First-principles data

Q: What does hybrid DFT (HSE06) give for YSF (Pnma, orthorhombic)?
A: The calculated band gap is 4.17 eV.

Task: estimate the DFT (r2SCAN) result for V3S2 (I4/mmm, tetragonal) (remark: doubtful: it includes the strain energy of another functional's geometry).
Answer: formation energy -0.84 eV per atom

Q: What does N12 give for AgPbSeF (P4/nmm, tetragonal)?
A: The formation energy is -1.04 eV per atom.

Q: What does DFT-PBEsol give for YZrB4 (P6/mmm, hexagonal) ((1,1) superlattice)?
A: The formation energy is -0.87 eV per atom.

Q: What does DFT-PBEsol give for AgIn (Pmma)?
A: The electron-phonon coupling constant λ is 0.475 and the electrons' mean free path at 300 K is 10.44 nm.

Q: What does DFT-PBEsol give for VW (Fd-3m, cubic)?
A: The formation energy is -0.09 eV per atom.

Q: What does DFT (r2SCAN) give for NbIr (P4/mmm, tetragonal) (uniaxially strained by -1% along [100])?
A: The volume is 15.8 Å³ per atom.
As measured, unstrained NbIr (P4/mmm) has a volume of 15.68 Å³/atom (diffraction).

Q: What does DFT (r2SCAN) give for MoSnO4 (P213) (+3% biaxial strain in the (001) plane)?
A: The density is 4.473 g/cm³, the mean distance to the nearest neighbour is 1.830 Å, the shortest distance from O to its first shell of neighbours is 1.742 Å, the longest distance from O to its first shell of neighbours is 1.780 Å and the strain normal to the (001) plane is -0.916 %.

Task: estimate the DFT-PBEsol result for ordered Ge0.2Si0.8C (R3m, rhombohedral).
Answer: lowest optical phonon at the zone centre (negative if imaginary) 131.2 cm⁻¹, mean electronic relative permittivity 7.226, mean lattice thermal conductivity at 300 K 206.1 W/(m K), lattice thermal conductivity across the c axis at 300 K 255.2 W/(m K), mean lattice thermal conductivity at 300 K with a single isotope of each element 266.2 W/(m K) and long-wavelength refractive index (mean over directions) 2.688

Q: What does DFT-PBEsol give for Y3GaAlSb5 (R3m, rhombohedral) (remark: without LO-TO splitting)?
A: The highest zone-center phonon is 298 cm⁻¹.

Q: What does PET-OMAD-S (machine-learned potential) give for Ta2Ti (I4/mmm, tetragonal)?
A: The shear modulus (Hill average) is 23.02 GPa, the Young's modulus (Hill average) is 65.61 GPa, the elastic constant C11 is 171.9 GPa, the elastic constant C12 is 124.6 GPa, the elastic constant C13 is 137.4 GPa and the elastic constant C33 is 177.2 GPa.

Q: What does DFT-PBEsol give for VMoN2 (Pnnm, orthorhombic)?
A: The volume is 9.1 Å³ per atom.